Computed values

Within r²SCAN, Nb$_{4}$Ru$_{5}$Ag (space group C2/m) is found to have a D(E) averaged from about 0.2 eV below to about 0.2 eV above E$_{F}$ of 0.553 states/eV per atom.
Pb$_{7}$Se$_{3}$Te$_{4}$ (space group R$\bar{3}$m) (-0.8% [0001] uniaxial strain) was studied in r²SCAN, where its unit-cell parameter a equals 4.526 Å, its cell length c equals 76.68 Å, its volumetric mass density equals 8.050 g/cm3, its average distance from each atom to its closest neighbor equals 3.159 Å, its shortest Se–neighbor distance in the first coordination shell equals 3.110 Å and its d$_{max}$ from Se to its first coordination shell equals 3.113 Å.
Within r²SCAN, MnIr$_{2}$Al$_{4}$ (space group R$\bar{3}$m) is found to have a total magnetic moment per atom of 0.48 μ_B/atom.
Within r²SCAN, HfNb$_{3}$CN$_{2}$ (space group Imm2) is found to have a cell volume per atom of 12.5 A^3/atom.
lanthanum antimonide (space group P6$_{3}$/mmc) was studied in rSCAN (remark: doubtful: it includes the strain energy of another functional's geometry), where its ΔH$_{f}$ equals -1.26 eV atom⁻¹. Experiment gives LaSb (Fm-3m) a formation enthalpy of -261.1 kJ/mol (300 K, direct-reaction isoperibol calorimetry).
Within HSE06, NbCu$_{2}$CoAl$_{2}$ (space group Pmma) is found to have a ΔH$_{f}$ of -0.13 eV atom⁻¹.
Within r²SCAN, YAgCuPb (space group F$\bar{4}$3m) is found to have a D(E) averaged from about 0.2 eV below to about 0.2 eV above E$_{F}$ of 0.325 states/eV per atom, a mean magnitude of the group velocity on the Fermi surface of 8.847 10⁵ m/s, a G$_{Hill}$ of 16.22 GPa, a Young's modulus E in the Hill approximation of 45.48 GPa, a C$_{11}$ of 85.21 GPa and a C$_{12}$ of 73.50 GPa.
Mo$_{2}$CoAg (space group Pmm2) was studied in PBEsol, where its D(E) averaged from about 0.2 eV below to about 0.2 eV above E$_{F}$ equals 0.893 states/eV per atom and its mean magnitude of the group velocity on the Fermi surface equals 3.078 10⁵ m/s.
Within r²SCAN, CaAl$_{2}$P$_{2}$ (space group R$\bar{3}$m) (at the lattice parameters of CaAl$_{2}$As$_{2}$) is found to have an average distance from each atom to its closest neighbor of 2.602 Å and an average of the 3 shortest interatomic distances from the P site of 2.500 Å.
CeZnCd (space group P-62m) was studied in PBEsol, where its D(E) averaged from about 0.2 eV below to about 0.2 eV above E$_{F}$ equals 3.125 states/eV per atom, its DOS spin polarization near E$_{F}$ equals 65.85 % and its largest on-site spin moment equals 0.471 Bohr magnetons.
C$_{5}$H$_{5}$Br$_{5}$ (space group P2$_{1}$/c) (at p = 8 GPa) was studied in r²SCAN+D3(BJ), where its unit-cell parameter a equals 9.656 Å, its cell length b equals 7.676 Å, its cell length c equals 10.29 Å, its volumetric mass density equals 4.110 g/cm3, its average distance from each atom to its closest neighbor equals 1.367 Å and its shortest C–neighbor distance in the first coordination shell equals 1.080 Å. In experiments on C5H5Br5 (P21/c), a = 10.635, b = 8.46, c = 11.203 Å (single crystal, 150 K, single-crystal X-ray diffraction, on the paper's own axes).
Ge$_{5}$Si$_{8}$C (space group R3m) was studied in PBEsol, where its ΔH$_{f}$ equals 0.19 eV atom⁻¹.
Within rev-vdW-DF2, carbon diselenide (space group P4$_{2}$/mnm) (at p = 4.5 GPa) is found to have an effective mass of electrons of 0.52 m₀.
silver thioarsenate (space group Pmn2$_{1}$) (under +4.5% shear between [100] and [010]) was studied in r²SCAN50, where its calculated lowest direct bandgap equals 4.357 eV.
Within PBEsol, Ru2NiPtSi2 (space group P4/mmm) (remark: without LO-TO splitting) is found to have a highest-frequency Γ mode without LO–TO splitting of 360 cm-1.
Within PBEsol, Ti3VC3N (space group R3m) is found to have a cell volume per atom of 9.4 A^3/atom.
Within vdW-DF2, Pb5MgSeTe5 (space group P3m1) (remark: doubtful: it includes the strain energy of another functional's geometry) is found to have a ΔH$_{f}$ of -0.49 eV atom⁻¹.
Within r²SCAN, V$_{6}$GePb (space group Pm$\bar{3}$) (at p = 6 GPa) (remark: doubtful: two programs disagree under PBEsol) is found to have a refractive index at 589 nm of 3.358 and an extinction coefficient at 589 nm of 3.811.
Within HSE06+D3, C$_{9}$H$_{10}$N$_{2}$ (space group P2$_{1}$) is found to have a cell volume per atom of 9.2 A^3/atom. As measured, it has a volume of 9.33 Å³/atom (153 K, diffraction).
Within HSE06, TiWSe$_{4}$ (space group P2/m) (remark: doubtful: it includes the strain energy of another functional's geometry) is found to have a ΔH$_{f}$ of -0.75 eV atom⁻¹.
Within MACE-MPA-0 (machine-learned potential), Ti$_{6}$PtIn (space group Pm$\bar{3}$) is found to have a lowest Γ-point phonon frequency excluding acoustic modes (imaginary reported as negative) of 92.37 cm-1.
Zn$_{3}$SbI$_{3}$ (space group Pm) was studied in HSE06, where its calculated energy band gap equals 1.85 eV.
CaTlInPbI$_{6}$ (space group R3) was studied in SCAN (remark: doubtful: it includes the strain energy of another functional's geometry), where its ΔH$_{f}$ equals -1.10 eV atom⁻¹.
Within HSE06, NbSbO$_{5}$ (space group P4/nmm) (at the lattice parameters of NbVO$_{5}$) is found to have a calculated lowest direct bandgap of 4.407 eV.